Simulation summary

formula & symmetry & case & theory & result & measured \\
\hline
FeAsTe & P21/c & - & r2SCAN & computed smallest direct gap 0.926 eV & - \\
TiRb2Cl4Br2 & I4/mmm & (001) biaxial strain, ε = +1.6% & PBEsol & computed smallest direct gap 1.732 eV & - \\
rhombohedral alite (Ca3SiO5) & - & - & HSE06 & computed smallest direct gap 4.822 eV & - \\
ordered CuIn0.5Al0.5O2 & P2/m & - & HSE06 & computed smallest direct gap 2.661 eV & - \\
In7PAs6 & R3m & under 4 GPa & HSE06 & computed smallest direct gap 0.840 eV & - \\
B2NP & P-4m2 & (110) biaxial strain, ε = +1.2% & LDA & computed smallest direct gap 1.052 eV & - \\
TaAlO4 & Cmmm & in the GaTaO4 lattice & PBEsol0 & computed smallest direct gap 4.146 eV & - \\
ordered PbHf0.5Zr0.5O3 & P1 & - & PBEsol & computed smallest direct gap 2.719 eV & - \\
Pd3Cs2Se4 & Fmmm & - & AM05 & computed smallest direct gap 1.221 eV & - \\
ordered Na0.8K0.2H & R-3m & - & HSE06 & computed smallest direct gap 4.665 eV & - \\
BiSrSe3 & C2/m & - & DD-PBE0+SOC & computed smallest direct gap 1.156 eV & - \\
ordered Na0.5Li0.5AuF4 & C2/m & (001) biaxial strain, ε = +2.4% & r2SCAN & computed smallest direct gap 2.738 eV & - \\
ordered Sc0.25Ga0.25Al0.5N & Cm & -3% [001] uniaxial strain & HSE06 & computed smallest direct gap 4.754 eV & - \\
alpha-SnSe & Pnma & - & LDA & computed smallest direct gap 0.840 eV & smallest direct gap = 1.2 eV (orthorhombic, 300 K) \\
LaOBr & P4/nmm & under 0.5 GPa & optB88-vdW & computed smallest direct gap 3.708 eV & LaOBr (P4/nmm) at ambient pressure: band gap = 5.35 eV (powder, diffuse reflectance) \\
Pb2SnS3 & Immm & +1.5% biaxial strain in the (010) plane & HSE06 & computed smallest direct gap 0.476 eV; energy relative to the unstrained cell 5.186 meV/atom; mean in-plane stress, positive in tension 2.048 GPa & - \\
GaInCdSe2Te2 & C2 & under 1 GPa & HSEsol & computed smallest direct gap 1.787 eV & - \\
GeS & P3m1 & - & sX-LDA & computed smallest direct gap 1.490 eV & GeS (Pnma): smallest direct gap = 1.6 eV (single crystal, room-temperature absorption) \\
GaBiF6 & R-3 & (11-20) biaxial strain, ε = -0.5% & LDA & computed smallest direct gap 4.855 eV & - \\
ZnCd2BeS4 & R3m & +1.2% [11-20] uniaxial strain & DD-RSH-CAM & computed smallest direct gap 3.114 eV & - \\
GaBrI2 & C2/m & under 1.5 GPa & HSE06+D3 & computed smallest direct gap 3.394 eV & - \\
ordered Ca2AsBr0.5I0.5 & R-3m & sheared by +3% between the [11-20] and [1-100] axes & r²SCAN0 & computed smallest direct gap 3.263 eV & - \\
ordered Cd0.25Zn0.75Te & R3m & +4.5% [11-20] uniaxial strain & PBE0 & computed smallest direct gap 2.399 eV & - \\
ordered Mg0.5Zn0.5Hf0.5Ti0.5N2 & P2/m & (001) biaxial strain, ε = -1.2% & v2-sregTM & computed smallest direct gap 1.007 eV & - \\